TaNbI₆Br₂ [No. 5] was studied in PET-OMAD-S (machine-learned potential) (remark: doubtful: it includes the strain energy of another functional's geometry), where its formation energy referenced to the C2/m phases of TaI₃Br and NbI₃Br equals -0.924 meV per atom.
Within r2SCAN+rVV10, a Mn(Co) center (site 3 of 3) in iridium cobalt silicide (IrCo₇Si₈) [No. 146] (1/14 substitution) is found to have a density of states within about 0.4 eV of the Fermi energy of 0.471 states/eV per atom.
Within HSE12, an As(Be) center in β-beryllia (1/16 substitution) is found to have a calculated largest eigenvalue gap in the neighborhood of the Fermi level of 2.667 eV, a calculated gap between the highest occupied and lowest unoccupied levels of 2.667 eV, a net spin magnetization integrated over the cell of 1 μ_B and a highest spin magnetic moment among all atomic sites of 0.432 μ_B. Experimentally, undoped BeO (P63mc) has a band gap of 10.6 eV.
The (001) surface of NiBi2O6 [P42/mnm] (9.8 Å film) was studied in r²SCAN, where its net spin moment equals 0.0 μB per atom.
Within GGA-PBEsol, a H(O) center (site 3 of 4) in strontium bismuth oxide (SrBi₂O₄) [No. 12] (1/16 substitution) (remark: doubtful: it includes the strain energy of another functional's geometry) is found to have a substitution energy E_sub of 3.6 eV.
the W-Pd compound WPd₂ [No. 71] was studied in LDA, where its calculated band-gap energy equals 0.0 eV.
Within r²SCAN, a (001)-oriented surface of indium dibromide [No. 52] (film 15.5 angstroms in thickness) is found to have an electron affinity of 3.9 eV.
Within LDA, dinickel germanide [No. 194] is found to have a density of states within about 0.4 eV of the Fermi energy of 0.540 states/eV per atom.
Pb substituting for Sn in Ga2SnI6 [R3] (1 in 4) was studied in r2SCAN+D3(BJ), where its unit cell dimension a equals 7.391 Å, its cell length c equals 23.25 Å, its average of the 6 shortest interatomic distances from the doping site equals 3.267 Å and its ΔV_atom/V_atom equals 0.398 %.
Within r²SCAN, a (11-20)-oriented surface of bismuth indate [No. 161] (film 8.8 angstroms in thickness) is found to have an ionization energy of 6.2 eV.
A (100)-oriented surface of barium copper cobalt fluoride (BaCuCoF₆) [No. 5] (film 11.2 angstroms in thickness) was studied in HSE, where its net spin moment equals 0.4 μB per atom.
Within vdW-DF3-opt2, a Bᵢ× center in Mg-Pt-Ag compound MgPt₅Ag₂ [No. 12] (supercell size: 32 atoms, reference: pure elements) (remark: doubtful: it includes the strain energy of another functional's geometry) is found to have a defect formation enthalpy ΔH_f of -0.6 eV.
A V(O)× center in tellurium trioxide [No. 182] (48-atom host supercell) was studied in r²SCAN, where its calculated largest eigenvalue gap in the neighborhood of the Fermi level equals 0.630 eV and its calculated gap between the highest occupied and lowest unoccupied levels equals 0.630 eV. Experiment gives undoped TeO3 (R-3c) an optical gap of 3.1 eV (at an unstated temperature, by diffuse reflectance).
rutile titania [No. 136] was studied in r²SCAN, where its unit cell dimension a equals 4.597 Å and its cell length c equals 2.954 Å. As measured, it has a = 4.594, c = 2.962 Å (rutile).
An Oᵢ× center in hafnium titanium vanadium nitride (HfTi₃VN₅) [No. 8] (30-atom host supercell) was studied in HSEsol, where its density of states within about 0.4 eV of the Fermi energy equals 0.249 states/eV per atom.
A (110)-oriented surface of CrGeO₄ [No. 109] (film 8.8 angstroms in thickness) was studied in HSE03, where its net spin moment equals 0.3 μB per atom.